Computed values

PdTaNbS6, sheet / rVV10 (remark: doubtful: it includes the strain energy of another functional's geometry) / formation energy from the elements: -0.8 eV/atom
hcp Mg in #194, at 6 GPa / DFT-PBE / computed Eg: 0.0 eV; vs measured: Mg (P63/mmc) at ambient pressure: band gap 0 eV (a metal, no gap)
HfGeO4 in #113, +2.4% biaxial strain in the (001) plane / MACE-MPA-0 (machine-learned potential) / total energy per atom referenced to zero strain: 11.71 meV atom⁻¹ / average in-plane stress (tensile positive): 6.770 GPa
ScInGa2O6 in #164 / HSEsol / computed minimum vertical band gap: 3.886 eV
Hf2NbO6 in P-3m1 / RPBE / electronic DOS in a window of about ±0.2 eV centered on the Fermi energy: 0.685 states/eV per atom
HfO2 in #29, at 9 GPa / PET-OMat-S (machine-learned potential) / average volume per atom: 11 Å3/atom; vs measured: HfO2 (P21/c) at ambient pressure: volume 11.53 Å³/atom (diffraction)
Ge2Si3 in #166 / LAK / computed minimum vertical band gap: 1.426 eV
GaAl3N4 in #8, +0.5% biaxial strain in the (001) plane / PBE+D3 / average volume per atom: 11 Å3/atom
Sc2AlN3 in #164 / DFT-r2SCAN / computed minimum vertical band gap: 2.281 eV
ZnS in #156, -3% biaxial strain in the (0001) plane / PET-OMAD-S+D3(BJ) (machine-learned potential) / total energy per atom referenced to zero strain: 17.59 meV atom⁻¹ / average in-plane stress (tensile positive): -5.165 GPa
Ti2V2Si3Ge in #47 / DFT-PBE / formation energy from the elements: -0.4 eV/atom
Hf2TiO6 in P-3m1, on the lattice of Hf2ZrO6 / DFT-PBEsol / computed Eg: 1.7 eV
In2PAs in #46 / PBE+rVV10L (remark: doubtful: it includes the strain energy of another functional's geometry) / energy difference ΔE with respect to the R3m ordered configuration: -0.675 meV atom⁻¹
Ruddlesden–Popper Li2SrNb2O7 in #139, -1% biaxial strain in the (001) plane / PET-OMat-S (machine-learned potential) / average volume per atom: 12 Å3/atom; vs measured: unstrained Li2SrNb2O7 (I4/mmm): volume 11.76 Å³/atom (diffraction)
ZrMnSi in Pmc21 / DFT-PBE / average volume per atom: 16 Å3/atom
Cu2NiSn in #38, -2% biaxial strain in the (001) plane / DFT-PBEsol / unit-cell edge length a: 4.167 Å / cell length b: 5.321 Å / length of lattice vector c: 9.437 Å / density: 9.665 g/cm³ / mean nearest-neighbour distance: 2.551 Å / smallest first-neighbour distance of copper: 2.499 Å